First-principles data

Q: What does PET-OMat-S (machine-learned potential) give for Zr2SiN4 (Imma, #74)?
A: The volume is 12.0 Å3/atom.

Task: estimate the PET-MAD-S 1.6 (machine-learned potential) result for BaLaCd10 (Pmmm).
Answer: volume 25.6 Å3/atom

Task: estimate the DFT-PBE result for Mn3CdTe4 (P-3m1, #164) (remark: not the ground state).
Answer: volume 24.7 Å3/atom

Task: estimate the DFT (LDA) result for L10 PtFe (P4/mmm, #123) ((001)-plane biaxial strain: +1.5%).
Answer: volume 13.2 Å3/atom
Experimentally, unstrained PtFe (P4/mmm) has a volume of 13.80 Å³/atom (diffraction).

Q: What does PET-MAD-S 1.6+D3(BJ) (machine-learned potential) give for Al2Li2Se3Te (C2, #5)?
A: The volume is 24.2 Å3/atom.

Task: estimate the MEAM (force field) result for Pt2Al3 (P-3m1).
Answer: volume 16.2 Å3/atom

Q: What does revPBE+D3 give for CdHgSe2 (R3m)?
A: The volume is 29.3 Å3/atom.

Q: What does PET-MAD-S 1.6 (machine-learned potential) give for ordered Cd0.25Zn0.75O (Pm, #6) ((001)-plane biaxial strain: -3%)?
A: The volume is 12.5 Å3/atom.